Computed values

| Formula | Space group | Case | experiment | Functional | Result |
|---|---|---|---|---|---|
| CsSbO2 | C2/c | temperature: 300 | - | Boltzmann equation in PET-MAD, on a structure that the potential relaxed and DFT didn't | mean phonon thermal conductivity κph at 300 K from the Peierls-Boltzmann equation with a learned interatomic potential 1.48 W/m-K; κL along the highest-κL direction (BTE, MLIP, 300 K) 2.63 W/m-K; lattice thermal conductivity along the least conductive direction at 300 K (BTE, machine-learned potential) 0.64 W/m-K; anisotropy factor κ_lat(max)/κ_lat(min) at T = 300 K from the BTE with MLIP force constants 4.12; isotropic average of κl at 300 K in the absence of isotopic disorder (MLFF-based Boltzmann transport calculation) 1.48 W/m-K; mean frequency-normalised phonon linewidth at 300 K from MLIP-based Boltzmann transport 3.8 % |
| bixbyite diindium trioxide | - | - | - | r²SCAN+rVV10 | net spin moment 0.0 Bohr magnetons per atom |
| In2Ba3O5Cl2 | I213 | - | - | an optimally tuned hybrid with spin-orbit coupling | calculated band-gap energy 5.2 eV |
| Ca4MgSi2N6 | C2/m | - | - | DFT-r2SCAN | formation enthalpy -1.3 eV per atom |
| Rh3Te2 | Cmcm | - | - | DFT-r2SCAN | formation enthalpy -0.3 eV per atom |
| BiCaI | P21/m | - | - | r²SCAN+rVV10 | net spin moment 0.0 Bohr magnetons per atom |
| Co2HfGe2 | I4/mmm | - | - | DFT-r2SCAN | atomic volume 14 Å^3/atom |
| BeNi2Li | Fm-3m | - | - | DFT-PBEsol | square-wire resistivity ρ (w = 8 nm, T = 300 K) 20.3 μΩ·cm |
| MoNbKO6 | P1 | - | - | DFT-r2SCAN | net spin moment 0.0 Bohr magnetons per atom |
| TlSc2N | P63/mmc | - | - | DFT-r2SCAN | lowest principal value of ρe-ph at 300 K from the r2SCAN functional 15.64 μΩ·cm |
| silver tetrabromomercurate(II) (Ag2HgBr4) | I-4 | - | - | DFT-r2SCAN | ε∞ (r2SCAN) 4.19 |
| K2LiVO4 | I-4 | - | K2LiVO4 (C2/m): volume = 15.24 Å³/atom (diffraction) | DFT-r2SCAN | atomic volume 15 Å^3/atom |